DFT results

Calculations on troilite FeS with hybrid DFT (HSE06) yield a computed least direct gap of 2.36 eV. When it is measured, the band gap is 0.1 eV (p-type).

Calculations on trigonal Br6 Li1 Os1 Rb1 (P312) with hybrid DFT (HSE06) yield a computed least direct gap of 1.47 eV.

With hybrid DFT (HSE06), we obtain for monoclinic La1 O11 Ta3 Ti1 (C2) a computed least direct gap of 4.63 eV, a computed band gap with spin-orbit coupling of 4.48 eV and a computed least direct gap with spin-orbit coupling of 4.60 eV.

With hybrid DFT (HSE06), we obtain for monoclinic Se2 Si1 (P21/c) a computed least direct gap of 3.09 eV and a computed band gap with spin-orbit coupling of 3.08 eV. Experiment gives Se2 Si1 (phase not stated) a band gap of 2.4 eV.

With r2SCAN+rVV10, we obtain for monoclinic Dy2 K3 Pm1 Se6 (C2/m) (remark: 4f levels left out) a computed least direct gap of 2.68 eV.

Calculations on orthorhombic H6 K2 Zr1 (Ama2) with hybrid DFT (HSE06) yield a computed least direct gap of 4.32 eV and a computed band gap with spin-orbit coupling of 4.25 eV.

Calculations on trigonal Cs2 O7 Pb2 Si2 (P-3m1) with hybrid DFT (HSE06) yield a computed least direct gap of 4.50 eV, a computed band gap with spin-orbit coupling of 4.37 eV and a computed least direct gap with spin-orbit coupling of 4.42 eV.

With hybrid DFT (HSE06), we obtain for trigonal Cs3 O6 Pa1 Pb2 (P-3m1) a computed least direct gap of 3.72 eV, a computed band gap with spin-orbit coupling of 3.63 eV and a computed least direct gap with spin-orbit coupling of 3.65 eV.

Calculations on orthorhombic Bi2 O6 Se1 (Ccce) with GW (G0W0@r2SCAN) yield a computed least direct gap of 4.03 eV, a quasiparticle weight at valence top of 0.77, a quasiparticle weight at conduction bottom of 0.83, a computed band gap with spin-orbit coupling of 3.46 eV and a computed least direct gap with spin-orbit coupling of 3.54 eV.

With DFT (r2SCAN), we obtain for Bi3AsO7 (P-1) a computed least direct gap of 2.81 eV and a computed band gap with spin-orbit coupling of 2.45 eV.

Calculations on rhombohedral Ca1 O12 Pd3 V4 (R-3) with hybrid DFT (HSE06) yield a computed least direct gap of 1.22 eV.

Calculations on Rb2Na3Br5 (C2/m) with hybrid DFT (HSE06) yield a computed least direct gap of 5.23 eV, a computed band gap with spin-orbit coupling of 5.12 eV and a computed least direct gap with spin-orbit coupling of 5.12 eV.

With r2SCAN+U, we obtain for tetragonal Ca4 Co1 O14 Si4 Zn1 (P-4) a computed least direct gap of 3.75 eV.

Calculations on hexagonal Li1 O4 Se1 Tl1 (P63) with hybrid DFT (HSE06) yield a computed least direct gap of 5.49 eV, a computed band gap with spin-orbit coupling of 5.22 eV and a computed least direct gap with spin-orbit coupling of 5.32 eV.

Calculations on GeTe (Pnma) with GW (G0W0@r2SCAN) yield a computed least direct gap of 1.00 eV, a quasiparticle weight at valence top of 0.77, a quasiparticle weight at conduction bottom of 0.77, a computed band gap with spin-orbit coupling of 0.63 eV and a computed least direct gap with spin-orbit coupling of 0.95 eV. In experiments on GeTe (amorphous), the optical gap is 0.7 eV (298 K, Tauc gap).

With DFT (r2SCAN), we obtain for rhombohedral Am1 Ba2 O6 Sb1 (R-3) a computed least direct gap of 0.34 eV and a computed band gap with spin-orbit coupling of 0.15 eV.

With hybrid DFT (HSE06), we obtain for C10H8Br2CdCl2N2 (P21/c) a computed least direct gap of 4.47 eV and a computed band gap with spin-orbit coupling of 4.14 eV.

With hybrid DFT (HSE06), we obtain for monoclinic Rb2Be(SO4)2·2H2O (P21/c) a computed least direct gap of 6.99 eV and a computed band gap with spin-orbit coupling of 6.99 eV.

With DFT (r2SCAN), we obtain for tetragonal Ba2 F1 N1 (I41/amd) a computed least direct gap of 0.61 eV.

Calculations on tetragonal Cd1 F2 I2 K2 (I4/mmm) with hybrid DFT (HSE06) yield a computed least direct gap of 3.78 eV, a computed band gap with spin-orbit coupling of 3.39 eV and a computed least direct gap with spin-orbit coupling of 3.44 eV.

Calculations on monoclinic Ba1 O17 V10 (C2/c) with hybrid DFT (HSE06) yield a computed least direct gap of 1.99 eV.

Calculations on cubic Al1 Mg1 Os1 Ta1 (F-43m) with DFT (r2SCAN) yield a computed least direct gap of 1.24 eV and a computed band gap with spin-orbit coupling of 0.63 eV.

With hybrid DFT (HSE06), we obtain for rhombohedral Cr2 S3 (R-3c) a computed least direct gap of 1.59 eV. Measurements on Cr2 S3 (R-3) find a band gap of 0.98 eV (powder, UV-Vis absorption).

With hybrid DFT (HSE06), we obtain for monoclinic Bi1 Cl8 K1 Pb2 (P2/m) a computed least direct gap of 4.12 eV, a computed band gap with spin-orbit coupling of 2.71 eV and a computed least direct gap with spin-orbit coupling of 3.07 eV.

With hybrid DFT (HSE06), we obtain for monoclinic Np2 Rb2 S6 U1 (C2/m) a computed least direct gap of 2.13 eV.

With hybrid DFT (HSE06), we obtain for EuSnF7 (P21/c) a computed least direct gap of 5.10 eV.

With hybrid DFT (HSE06), we obtain for orthorhombic C1 I14 Zr6 (Cmce) a computed least direct gap of 1.33 eV, a computed band gap with spin-orbit coupling of 1.26 eV and a computed least direct gap with spin-orbit coupling of 1.30 eV.

Calculations on Pb2V3O9 (Cc) with hybrid DFT (HSE06) yield a computed least direct gap of 2.97 eV and a computed band gap with spin-orbit coupling of 2.95 eV.

Calculations on trigonal Cd1 Li1 Na1 Te2 (P3m1) with hybrid DFT (HSE06) yield a computed least direct gap of 1.86 eV, a computed band gap with spin-orbit coupling of 1.57 eV and a computed least direct gap with spin-orbit coupling of 1.57 eV.

Calculations on orthorhombic Am1 Co1 Cs1 S3 (Cmcm) with hybrid DFT (HSE06) yield a computed least direct gap of 1.05 eV.

With hybrid DFT (HSE06), we obtain for rhombohedral B6 Ba2 Eu1 O12 (R-3) a computed least direct gap of 2.21 eV.

Calculations on monoclinic Eu2 Ge2 Se5 (P21/c) with hybrid DFT (HSE06) yield a computed least direct gap of 1.42 eV.